Calculated properties

- platinum nickel silicide (PtNi3Si4) in Pm: SevenNet-l3i5 (machine-learned potential) E_f -0.56 eV/atom
- indium gallium aluminum oxide (InGa2AlO6) in R3: MACE-MPA-0+D3(BJ) (machine-learned potential) bulk modulus 195 GPa
- BiRuO3 in R3c, +3% biaxial strain in the (0001) plane: DFT-PBEsol average volume per atom 12.1 Å³ per atom
- cobalt chloride (CoCl2), 2D slab, uniaxial ε = -1.5% along the shortest lattice translation: DFT-PBEsol highest spin moment of any atom 2.464 μB, strain-induced change in total energy 0.166 meV atom⁻¹, 2D uniaxial stress σ (positive in tension) -0.108 N/m
- MgTe in P63mc: DFT (LDA) harmonic average of the effective mass of holes over crystal directions 0.428 m_0
- IrCuAl2 in P4/mmm, -2% biaxial strain in the (100) plane: DFT-PBE (remark: without LO-TO splitting) highest-frequency Γ mode without LO–TO splitting 387 cm^-1
- Na2Te in P63/mmc: WC average volume per atom 27.6 Å³ per atom; vs lab value: Na2Te (Fm-3m): volume 32.42 Å³/atom (diffraction)
- Sr2HfSiO6 in Fm-3m: DFT-PBEsol static dielectric constant κ 22.9
- ordered Sr0.5Ca0.5 in R-3m: DFT (LDA) (remark: doubtful: it includes the strain energy of another functional's geometry) structural energy difference relative to the Pmma form 5.80 meV atom⁻¹
- ordered NbSe1.5Te0.5 in P3m1: PBE+D3(BJ) density ρ 7.030 g cm⁻³, mean nearest-neighbor separation 2.627 Å, a 3.479 Å, lattice parameter c 24.80 Å, average distance from the Nb site to its 6 nearest neighbors 2.644 Å
- tantalum vanadium niobium oxide (TaVNb2O10) in P1: HSEsol calculated bandgap 2.94 eV
- GaInAsSb in Pmm2, (001)-plane biaxial strain: -0.75%: DFT-PBEsol longest As–neighbour distance in the first coordination sphere 2.633 Å, strain along the (001) plane normal 0.769 %
- FeB-type TiSi in Pnma, -2.4% biaxial strain in the (100) plane: DFT-PBE density of electronic states g(E) within roughly 0.2 eV on either side of the Fermi level 0.323 states/eV per atom, strain-induced change in total energy 16.64 meV atom⁻¹, average in-plane stress (tensile positive) -7.018 GPa
- Fe3Co2Ni intermetallic in P4/mmm, (100)-plane biaxial strain: -1%: DFT-PBE lattice parameter c 8.278 Å, density ρ 8.239 g cm⁻³, mean nearest-neighbor separation 2.464 Å, d_min(Ni–first shell) 2.467 Å, longest Ni–neighbour distance in the first coordination sphere 2.935 Å, strain along the (100) plane normal 1.791 %
- BiSb3Te6 in C2/m: PBE+D3(BJ) density ρ 6.961 g cm⁻³, mean nearest-neighbor separation 3.029 Å, a 14.90 Å, cell length b 8.601 Å, lattice parameter c 11.14 Å, angle β between the conventional lattice vectors a and c 116.5 degrees
- titanium nitride (TiN): optB86b-vdW average volume per atom 9.5 Å³ per atom; vs lab value: volume 9.51 Å³/atom (diffraction)